{"compound": "CuBaSF", "space_group": "No. 129", "system": "geometry optimized with r2SCAN", "method": "r²SCAN0", "theoretical smallest direct gap [eV]": 3.69, "measured": "band gap 3.2 eV (optical measurement)"}
{"compound": "CdEuGeSe4", "space_group": "No. 40", "method": "HSE06+D3", "theoretical smallest direct gap [eV]": 1.58, "measured": "band gap 2.25 eV"}
{"compound": "rock-salt YbSe", "space_group": "No. 225", "method": "HSE06+D3", "theoretical smallest direct gap [eV]": 1.21}
{"compound": "KIO4", "space_group": "I41/a", "method": "HSE06, corrected for spin-orbit coupling", "theoretical smallest direct gap [eV]": 4.61}
{"compound": "rock-salt MnS", "system": "geometry optimized with r2SCAN", "method": "G0W0 from r²SCAN+U", "theoretical smallest direct gap [eV]": 3.98}
{"compound": "Nb2SnO6", "space_group": "No. 15", "method": "RPBE", "theoretical smallest direct gap [eV]": 2.14}
{"compound": "scheelite-type BaWO4", "space_group": "I41/a", "method": "LDA", "theoretical smallest direct gap [eV]": 4.75}
{"compound": "mullite-type PbAlO4B", "method": "B3LYP", "theoretical smallest direct gap [eV]": 4.85}